When unstrained MgCr2O4 (magnesiochromite, Fd-3m) is measured, the density is 4.414 g/cm³. PBE gives magnesium chromite [Cmc2_1] (uniaxially strained by +0.5% along [001]) a cell length a of 2.915 Å, a b of 9.377 Å, a unit cell dimension c of 9.812 Å, a D_calc of 4.761 g/cm³, a mean NN distance of 1.996 Å and a shortest center-to-vertex distance in the O coordination polyhedron of 1.973 Å.

rev-vdW-DF2 predicts that PtReSe4 [P3m1] (pressure: 4.5 GPa) has a net spin moment of 0.15 μB per atom.

r²SCAN+rVV10 predicts that YGaN2 [P3m1] has a calculated bandgap of 1.23 eV.

MACE-MPA-0+D3(BJ) (machine-learned potential) predicts that ordered Cd0.8Hg0.2Se [Cm] has a formation enthalpy of -0.50 eV per atom.

PBEsol predicts that AgMn4O8 [R-3m] (+0.8% uniaxial strain along [11-20]) has a max. atomic spin moment ms of 2.615 μB, a strain energy Es of 0.481 meV/atom and a uniaxial tensile stress (negative in compression) of 1.796 GPa.

PBEsol gives a sheet of AlN a CBM depth below vacuum of 2.46 eV.

PBE+D2 gives a two-dimensional structure of manganese iodide (remark: not the ground state) a max. atomic spin moment ms of 4.152 μB.

PBEsol gives Mo2Co [Fm-3m] (at 6 GPa) a volume of 14.8 Å^3/atom.

PBEsol predicts that a two-dimensional structure of VSn2S6 (both in-plane lattice constants changed by +2%) (remark: doubtful) has a DOS within ~0.2 eV of EF of 0.432 states/eV per atom, a strain energy Es of 7.802 meV/atom and a mean in-plane 2D stress (positive = tensile) of 1.649 N/m.

GFN1-xTB (tight binding) predicts that ordered Ge0.9Si0.1 [I-4m2] has a GH of 34.14 GPa, a Young's modulus (Voigt–Reuss–Hill average) of 87.87 GPa, an elastic modulus C11 of 117.7 GPa, an elastic modulus C12 of 39.07 GPa, an elastic modulus C13 of 50.67 GPa and an elastic modulus C33 of 102.4 GPa.

PBE gives MgZn3B [P6/mmm] (pressure: 6 GPa) a cell length a of 5.244 Å, a unit cell dimension c of 5.740 Å, a D_calc of 5.619 g/cm³, a mean NN distance of 2.327 Å and a mean first-shell distance at the Mg site of 2.984 Å.

PBE predicts that HfSnC2 [Cm] ([010], [001] shear strain component = +4.5%) has a mean NN distance of 2.181 Å, a shortest center-to-vertex distance in the Hf coordination polyhedron of 2.172 Å and a d_max from Hf to its first coordination shell of 2.195 Å.

As measured, La2O3 (C-form, Ia-3) has an optical gap of 5.6 eV (film, onset of strong absorption, UV absorption edge). r²SCAN+D3(BJ)-ATM predicts that hexagonal lanthana (uniaxially strained by -2% along [1-100]) has a calculated direct band gap of 4.349 eV.

PBEsol predicts that NbAg5Sn2 [Pmm2] has a formation enthalpy of 0.09 eV per atom.

PBEsol gives CaSO4 [F-43m] (+1% uniaxial strain along [001]) (remark: doubtful: differences from other cells or methods may come from unequal k-meshes, smearings or other settings) a lowest q = 0 optical phonon frequency ν_opt (minus sign if imaginary) of -33.74 cm-1.

r²SCAN gives Pb3Hg2Te5 [C2/m] a formation enthalpy of -0.29 eV per atom.

PBE gives GaBAs2 [P-4m2] (at 4 GPa) a cell length a of 3.639 Å, a unit cell dimension c of 5.354 Å, a D_calc of 5.397 g/cm³, a mean NN distance of 2.204 Å and a ⟨dNN⟩ (As site, 4-fold coordination) of 2.265 Å.

As measured, SrRuO3 (Pnma) has a volume of 12.08 Å³/atom (diffraction). SevenNet-0 (machine-learned potential) gives cubic SrRuO3 [Pm-3m] a volume of 12.6 Å^3/atom.

rev-vdW-DF2 gives B2NSb [P-6m2] (remark: without LO-TO splitting) a maximum zone-center phonon frequency (no LO-TO splitting) of 1006 cm-1.

r²SCAN gives TiTaCu6 [Pmm2] ([100], [001] shear strain component = +1.2%) a mean NN distance of 2.524 Å, a shortest center-to-vertex distance in the Ti coordination polyhedron of 2.565 Å and a d_max from Ti to its first coordination shell of 2.753 Å.

Measurements on unstrained NiCr2O4 (Fd-3m) find a volume of 10.24 Å³/atom (302 K, diffraction). PBEsol gives NiCr2O4 [Fd-3m] (+3% biaxial strain in the (001) plane) a volume of 10.1 Å^3/atom.

PBEsol gives BaFCl [P4/nmm] ((001)-plane biaxial strain: +1.5%) a lattice strain Δd/d0 of the (001) planes of -1.690 %.

r²SCAN gives AlBN2 [Pmc21] (+3% uniaxial strain along [100]) a strain energy Es of 9.552 meV/atom and a uniaxial tensile stress (negative in compression) of 12.81 GPa.

MACE-MPA-0 (machine-learned potential) gives Y4Sb2O [I4/mmm] a compression modulus of 77 GPa.